Calculated properties

| Formula | Space group | expt. | Functional | Volume [Å³ per atom] |
|---|---|---|---|---|
| FeCoPt6 | P4/mmm | - | DFT (r2SCAN) | 14.6 |
| tetragonal Al1 Cr1 Ti2 | P4/mmm, #123 | - | DFT (r2SCAN) | 15.1 |
| trigonal Al2 Cu3 Pd1 Zr2 | P3m1, #156 | - | DFT (r2SCAN) | 15.8 |
| tetragonal Ba1 Ga1 Ge2 Mg1 | I-4m2, #119 | - | DFT (r2SCAN) | 23.9 |
| monoclinic Ce2 K3 Se6 Th1 | C2/m, #12 | - | r²SCAN+rVV10 | 30.8 |
| monoclinic Au1 Sb2 Sr2 | C2/m, #12 | - | r²SCAN+rVV10 | 30.7 |
| MnNbO4 | Pm | - | r²SCAN+U | 11.8 |
| trigonal Al1 Br1 Hg1 Te1 | P3m1, #156 | - | r²SCAN+rVV10 | 33.5 |
| monoclinic Ce1 F6 Pb1 | P2/c, #13 | - | DFT (r2SCAN) | 15.2 |
| Ca2Cu4AuAs3 | P-4m2 | - | DFT (r2SCAN) | 17.7 |
| rhombohedral I1 La4 Rh2 | R-3m, #166 | - | r²SCAN+rVV10 | 32.2 |
| monoclinic H1 K2 N1 O7 S2 | P2<sub>1</sub>/c, #14 | volume 14.99 Å³/atom (diffraction) | DFT (r2SCAN) | 15.0 |